Calculated properties

Li₂TaNbO₆ (R3, No. 146) (biaxially strained by -1.6% in the (0001) plane) was studied in LDA, where its average volume per atom equals 10.0 Å^3/atom.
Within PBEsol, IrMoO₅ (Amm2, No. 38) (biaxially strained by -0.8% in the (001) plane) is found to have an average volume per atom of 12.8 Å^3/atom.
Within SevenNet-0 (machine-learned potential), BaPbTi₂O₆ (I4mm, No. 107) (biaxially strained by +1% in the (110) plane) is found to have an average volume per atom of 14.6 Å^3/atom.
Ge₃SnZr₂O₉ (Cmmm, No. 65) (12 GPa) was studied in r²SCAN, where its average volume per atom equals 12.7 Å^3/atom.
VSn2S6 (P-3m1) (+2% biaxial strain in the (0001) plane) was studied in PBE+D3(BJ), where its average volume per atom equals 21.0 Å^3/atom.
Within PET-OMat-S (machine-learned potential), TaNbMo₂Al₁₂ (Pmmm, No. 47) is found to have an average volume per atom of 15.6 Å^3/atom.
Within PBE+D3(BJ), PdSeTe (P3m1, No. 156) is found to have an average volume per atom of 21.4 Å^3/atom.
Zn4S3Te (Cm) (-1% biaxial strain in the (001) plane) was studied in r²SCAN, where its average volume per atom equals 21.4 Å^3/atom.
MnPS₃ (C2/m, No. 12) (-4.5% axial strain in the [100] direction) was studied in rev-vdW-DF2, where its average volume per atom equals 19.4 Å^3/atom.
cubic Ti₂C (biaxially strained by +1.6% in the (110) plane) was studied in PBEsol, where its average volume per atom equals 13.3 Å^3/atom.
AlB₇P₈ (P6̄m2, No. 187) was studied in PBE+D3(BJ), where its average volume per atom equals 16.2 Å^3/atom.
Within PBE, KNiP3O9 (R3) (-1.5% biaxial strain in the (11-20) plane) is found to have an average volume per atom of 14.9 Å^3/atom. Experimentally, unstrained KNiP3O9 (R3) has a volume of 14.58 Å³/atom (diffraction).
CsCl-type MgAu was studied in r²SCAN, where its average volume per atom equals 17.4 Å^3/atom. As measured, it has a volume of 17.31 Å³/atom (diffraction).
Nb₂CN (Pmc2₁, No. 26) (4.5 GPa) was studied in PET-MAD-S 1.6 (machine-learned potential), where its average volume per atom equals 13.4 Å^3/atom.
Within PBE, InCuGa₂O₄ (P6̄m2, No. 187) (biaxially strained by +1.6% in the (101̄0) plane) is found to have an average volume per atom of 12.7 Å^3/atom.
Within SevenNet-l3i5 (machine-learned potential), Cu₄AlVO₈ (P2/m, No. 10) is found to have an average volume per atom of 10.4 Å^3/atom.
Within MACE-MPA-0 (machine-learned potential), FeZn₁₃ (C2/m, No. 12) (biaxially strained by -1% in the (001) plane) is found to have an average volume per atom of 14.4 Å^3/atom. Experiment gives unstrained FeZn13 (C2/m) a volume of 14.66 Å³/atom (293 K, diffraction).
Ir₂TlSn₂ (P3̄m1, No. 164) was studied in PET-OMat-S (machine-learned potential), where its average volume per atom equals 20.9 Å^3/atom.
MgZnO2 (Cmmm) was studied in PBE, where its average volume per atom equals 12.8 Å^3/atom.
Within r²SCAN, InGaPAs (R3m, No. 160) is found to have an average volume per atom of 24.3 Å^3/atom.
Li₅InP (P4/mmm, No. 123) was studied in PET-OMat-S (machine-learned potential), where its average volume per atom equals 17.8 Å^3/atom.
Within PBE, TaVN₂ (Amm2, No. 38) (biaxially strained by +0.8% in the (001) plane) is found to have an average volume per atom of 10.0 Å^3/atom.
Within PET-OMAD-S (machine-learned potential), Hf₃ZrN₄ (P1̄, No. 2) (ordered, space group C2/m, 42% unlike pairs) is found to have an average volume per atom of 11.5 Å^3/atom.
Within PET-OMAD-S (machine-learned potential), Cd₄Se₂STe (Pmm2, No. 25) (+3% axial strain in the [100] direction) is found to have an average volume per atom of 28.8 Å^3/atom.
Within r²SCAN, SnGeO₄ (Pnc2, No. 30) (biaxially strained by -3% in the (001) plane) is found to have an average volume per atom of 10.2 Å^3/atom.
Within PBE, rock-salt ZrAs is found to have an average volume per atom of 20.4 Å^3/atom. Measurements on ZrAs (P63/mmc) find a volume of 20.16 Å³/atom (diffraction).
Within SevenNet-0 (machine-learned potential), fluorite-type NiSi₂ (9 GPa) is found to have an average volume per atom of 12.7 Å^3/atom. As measured, NiSi2 (Fm-3m) at ambient pressure has a volume of 13.17 Å³/atom (diffraction).
Within r²SCAN, Sc₄InN₅ (R3̄m, No. 166) is found to have an average volume per atom of 11.7 Å^3/atom.
In₄P₂AsSb (P4̄m2, No. 115) (biaxially strained by +0.75% in the (001) plane) was studied in PBE+D3(BJ), where its average volume per atom equals 29.0 Å^3/atom.
Within rVV10, CaB₆ (Pm3̄m, No. 221) (biaxially strained by +2.4% in the (110) plane) is found to have an average volume per atom of 10.5 Å^3/atom. As measured, unstrained CaB6 (Pm-3m) has a volume of 10.21 Å³/atom (diffraction).
Sn₃GeSe₄ (I4/mmm, No. 139) was studied in LDA, where its average volume per atom equals 24.5 Å^3/atom.
Within PET-OMat-S (machine-learned potential), ScAlO₃ (R32, No. 155) is found to have an average volume per atom of 10.3 Å^3/atom. As measured, ScAlO3 (Pnma) has a volume of 9.30 Å³/atom (293 K, diffraction).